{"compound": "tetragonal In3P2As", "space_group": "No. 119", "method": "PBE+D4", "remark": "doubtful: it includes the strain energy of another functional's geometry", "formation energy [eV per atom]": -0.2}
{"compound": "trigonal ordered GaTe0.5Se0.5", "space_group": "No. 156", "method": "PBE+D4", "mean electron effective mass [electron masses]": 0.07}
{"compound": "tetragonal HfTi2N3", "space_group": "No. 139", "system": "neutral vacant nitrogen site (next to 1 Hf and 5 Ti), 30-atom cell", "method": "DFT-PBEsol", "mean outward shift of the defect site's first shell of neighbours [Å]": 0.095, "largest shift of a host atom [Å]": 0.103}
{"compound": "orthorhombic AlGa3Sb2As2", "space_group": "No. 42", "method": "DFT-PBE", "mean distance from Ga to its 4 nearest neighbours [Å]": 2.595}
{"compound": "tetragonal FeNi2", "space_group": "No. 139", "method": "DFT (r2SCAN)", "density of states within about 0.4 eV of the Fermi level [states/eV per atom]": 0.709, "spin polarisation near the Fermi level [%]": -60.50, "largest spin moment on one atom [μB]": 2.920}
{"compound": "CoPt2Ni2", "space_group": "Imm2", "method": "EAM (force field)", "lowest optical phonon at the zone centre (negative if imaginary) [cm⁻¹]": 76.07}
{"compound": "orthorhombic ordered MnGa0.5Al0.5(110) slab", "space_group": "No. 47", "system": "8.7 Å film", "method": "DFT-PBE", "density of states at the Fermi level [states/eV per atom]": 0.826, "largest spin moment on one atom [μB]": 2.936}
{"compound": "paratellurite (TeO2)", "system": "(001) slab, 9.3 Å film", "method": "PBE+D3", "ionization potential [eV]": 5.3}
{"compound": "Bi2Sb2SeTe5", "space_group": "Pm", "system": "sheet, 1 layer", "method": "PET-OMat-S+D3(BJ) (machine-learned potential)", "cleavage energy [J/m²]": 0.4}
{"compound": "YSc2N3", "space_group": "Cmcm", "system": "(001) surface, 4.7 Å film", "method": "DFT (r2SCAN)", "calculated band gap [eV]": 1.1}
{"compound": "tetragonal HfN", "space_group": "No. 139", "system": "neutral vacant nitrogen site, under +0.75% of biaxial strain in the (001) plane, 32-atom cell", "method": "DFT-PBE", "density of states within about 0.4 eV of the Fermi level [states/eV per atom]": 0.333}
{"compound": "orthorhombic Bi4O4Cl3Br", "space_group": "No. 38", "system": "sheet, 1 layer", "method": "PBE+D3(BJ)", "cleavage energy [J/m²]": 0.4}
{"compound": "orthorhombic PdNiGe2", "space_group": "No. 31", "method": "PET-OMat-S (machine-learned potential)", "remark": "without LO-TO splitting", "highest zone-center phonon frequency [cm⁻¹]": 254}
{"compound": "hexagonal WTaS2Se2", "space_group": "No. 187", "system": "neutral tungsten antisite on the tantalum site, 24-atom cell, from the pure elements", "method": "PBE+D3(BJ)", "formation energy [eV]": 0.6}
{"compound": "orthorhombic HfSnO4(010) slab", "space_group": "No. 65", "system": "3.4 Å film", "method": "SevenNet-l3i5 (machine-learned potential)", "surface energy [J/m²]": 1.8}
{"compound": "rhombohedral GeSb2Se2Te2", "space_group": "No. 160", "system": "substitutional manganese impurity at the antimony site (next to 6 Se), 1 in 8", "method": "rev-vdW-DF2", "lattice constant a [Å]": 4.114, "lattice constant c [Å]": 39.79, "mean distance from the doped site to its 6 nearest neighbours [Å]": 2.722, "change in volume per atom [%]": -2.652}
{"compound": "rhombohedral NiO", "space_group": "No. 166", "system": "neutral native oxygen interstitial, 28-atom cell, O-rich", "method": "vdW-DF-cx", "remark": "doubtful: it includes the strain energy of another functional's geometry", "formation energy [eV]": 1.7}
{"compound": "tetragonal VSb2(101) slab", "space_group": "No. 140", "system": "6.3 Å film", "method": "DFT (LDA)", "remark": "doubtful: it includes the strain energy of another functional's geometry", "surface energy [J/m²]": 1.0}
{"compound": "KO3Br", "space_group": "R3m", "system": "(11-20) surface, 9.1 Å film", "method": "PET-OMat-S (machine-learned potential)", "surface energy [J/m²]": 0.1}
{"compound": "GaN", "system": "neutral vacant gallium site, 36-atom cell, N-rich", "method": "MACE-MPA-0 (machine-learned potential)", "formation energy [eV]": 4.9}
{"compound": "orthorhombic Li7Sn2", "space_group": "No. 65", "method": "RPBE", "remark": "doubtful: it includes the strain energy of another functional's geometry", "formation energy [eV per atom]": -0.3, "lab value": "formation enthalpy -360.9 kJ/mol (powder, calorimetry)"}
{"compound": "trigonal GaAlNAs(11-20) slab", "space_group": "No. 156", "system": "5.4 Å film", "method": "DFT (r2SCAN)", "surface energy [J/m²]": 0.4}
{"compound": "Pt2GeSi", "space_group": "Pmc21", "method": "DFT-PBE", "remark": "without LO-TO splitting", "highest zone-center phonon frequency [cm⁻¹]": 373}
{"compound": "KNaGe7", "space_group": "P3m1", "system": "(11-20) surface, 9.4 Å film", "method": "DFT-PBE", "electron affinity [eV]": 2.9}
{"compound": "wurtzite AlAs(10-10) slab", "space_group": "No. 186", "system": "3.5 Å film", "method": "PET-OMat-S (machine-learned potential)", "surface energy [J/m²]": 0.5}
{"compound": "monoclinic GaAl3B2As6", "space_group": "No. 8", "system": "neutral vacant arsenic site (site 2 of 6), 36-atom cell, from the pure elements", "method": "PBE+D4", "remark": "doubtful: it includes the strain energy of another functional's geometry", "formation energy [eV]": 3.0}
{"compound": "BaZnOS", "space_group": "Cmcm", "system": "(100) surface, 7.8 Å film", "method": "optB88-vdW", "ionization potential [eV]": 4.3}
{"compound": "Sc2GaAl", "space_group": "Cmmm", "method": "MACE-MPA-0 (machine-learned potential)", "volume [Å³ per atom]": 19}
{"compound": "monoclinic Cd3S2Se", "space_group": "No. 8", "system": "neutral vacant selenium site (site 1 of 2), 36-atom cell, from the pure elements", "method": "WC", "remark": "doubtful: it includes the strain energy of another functional's geometry", "formation energy [eV]": 2.5}
{"compound": "orthorhombic BaSnGe2", "space_group": "No. 63", "method": "PET-OMAD-S (machine-learned potential)", "transverse speed of sound in a polycrystal [km/s]": 1.727, "elastic Debye temperature [K]": 191.7}
{"compound": "Bi2Sb4Se9", "system": "sheet", "method": "DFT (r2SCAN)", "formation energy [eV per atom]": -0.3}
{"compound": "trigonal Ga2NP", "space_group": "No. 156", "method": "DFT-PBEsol", "lattice constant a [Å]": 3.502, "lattice constant c [Å]": 5.844, "density [g/cm³]": 4.933, "mean distance to the nearest neighbour [Å]": 2.064, "mean distance from Ga to its nearest neighbour [Å]": 2.024}